First-principles data

* hexagonal Bi1 Eu3 P1 (No. 187): DFT-r2SCAN calculated bandgap energy 0.0 eV
* trigonal Hg8 S5 Se3 (No. 156), uniaxial ε_[0001] = +1.6%, ε_⊥ = 0: DFT-PBE calculated bandgap energy 0.0 eV
* PbTiO3 (Pm-3m), on the lattice of PbHfO3: LAK calculated bandgap energy 2.0 eV
* monoclinic Ge2 N4 Si1 (No. 9), uniaxial ε_[010] = -3%, ε_⊥ = 0: DFT-HSE06 calculated bandgap energy 4.5 eV
* cubic Te1 Zn1 (No. 216): GLLB-SC calculated bandgap energy 2.0 eV [experiment: band gap = 2.26 eV (298 K)]
* orthorhombic Cr1 Ge2 Zn2 (No. 44): DFT-PBE calculated bandgap energy 0.0 eV
* monoclinic Cl4 Mo1 V1 (No. 10): r²SCAN+rVV10 (remark: doubtful) calculated bandgap energy 0.0 eV
* Tl4Cl3Br (Pmmm): HSE06@PBE calculated bandgap energy 2.1 eV
* cubic Co5 Cu1 S8 (No. 216): DFT-PBEsol calculated bandgap energy 0.0 eV
* A-La₂O₃, uniaxial ε_[0001] = +2%, ε_⊥ = 0: HSE06@PBE (remark: doubtful) calculated bandgap energy 5.8 eV [experiment: unstrained La2O3 (P-3m1): band gap = 5.4 eV (single crystal, optical absorption edge)]
* ScCu2GaO4 (P-3m1): PBE0 calculated bandgap energy 3.1 eV
* Sb2Se3 (Pnma), +1.5% uniaxial strain along [010], other dimensions held: HSE06@PBE calculated bandgap energy 1.2 eV [experiment: unstrained Sb2Se3 (orthorhombic, Pnma): band gap = 1.2 eV]
* w-InN, biaxially strained by +1% in the (101̄0) plane: PBE+D3 calculated bandgap energy 0.0 eV [experiment: unstrained InN (wurtzite, P63mc): band gap = 0.7 eV (298 K, approximate)]
* trigonal La1 O3 Sc1 (No. 156), under an applied pressure of 4.5 GPa: TPSS calculated bandgap energy 3.8 eV [experiment: La1 O3 Sc1 (Pnma) at ambient pressure: band gap = 6.0 eV (onset of optical conductivity)]
* tetragonal B2 Ga2 In1 P5 (No. 119): rev-vdW-DF2 calculated bandgap energy 0.5 eV
* NiFe (P-6m2), -2.4% uniaxial strain along [1-100], other dimensions held: DFT-PBEsol calculated bandgap energy 0.0 eV